Calculated properties

## LuOF (space group P4/nmm)
DFT (r2SCAN) results
mass per unit volume: 8.84 g/cm3
E_compound − E_competing phases: 118 meV atom⁻¹

## CsAs (space group C2221)
DFT (r2SCAN) results
volume per atom: 40.0 Å3/atom
measured: CsAs (P-62m): volume = 37.44 Å³/atom (diffraction)

## GdBiI6 (space group P-31c)
r2SCAN+rVV10 results
computed E_gap: 2.57 eV

## Li8Ni19O27 (space group R3m)
r2SCAN+U results
remark: the magnetic order is undecided
total magnetic moment per atom: 0.56 μB per atom

## MnCo2B (space group Pna21)
DFT (r2SCAN) results
total magnetic moment per atom: 1.47 μB per atom

## NaFeO2 (space group P3121)
r2SCAN+U results
mass per unit volume: 3.45 g/cm3
E_compound − E_competing phases: 47 meV atom⁻¹
measured: NaFeO2 (phase not stated): density = 4.05 g/cm³

## TaCBr (space group P3m1)
hybrid DFT (HSE06) results
computed smallest valence-to-conduction band separation at the same k-point: 2.37 eV

## Sn3(PO4)F3 (space group R3)
hybrid DFT (HSE06) results
computed E_gap: 4.75 eV
measured: band gap = 4.31 eV (powder, 295 K, diffuse reflectance)

## K2S2O7 (space group Cm)
DFT (r2SCAN) results
volume per atom: 15.6 Å3/atom
measured: K2S2O7 (C2/c): volume = 14.95 Å³/atom (diffraction)

## Ca2CdSb2 (space group Cmc21)
r2SCAN+rVV10 results
formation energy: -0.96 eV per atom

## YFe7Al5 (space group Imm2)
DFT (r2SCAN) results
total magnetic moment per atom: 1.17 μB per atom

## OsIr (space group Pmma)
DFT-PBE results
computed E_gap: 0.00 eV

## beta-Sn (space group I41/amd), without spin polarization
r2SCAN+rVV10 results
mass per unit volume: 7.26 g/cm3
cohesive energy (E_coh): 3.39 eV per atom
electronic DOS g(EF): 0.429 per eV per atom
measured: Sn (I41/amd): cohesive energy = 3.13 eV per atom; Sn (white, I41/amd): density = 7298 kg/m³ (293 K)

## BaMgThO4 (space group Cmc21)
DFT (r2SCAN) results
volume per atom: 16.4 Å3/atom

## CsTlCl3 (space group R-3)
r2SCAN+rVV10 results
volume per atom: 33.5 Å3/atom

## PbSnS2 (space group P4/mmm)
DFT-PBE results
mass per unit volume: 6.20 g/cm3
E_compound − E_competing phases: 28 meV atom⁻¹
cohesive energy (E_coh): 3.53 eV per atom
electronic DOS g(EF): 0.011 per eV per atom
measured: PbSnS2 (teallite, Pnma): density = 6.501 g/cm³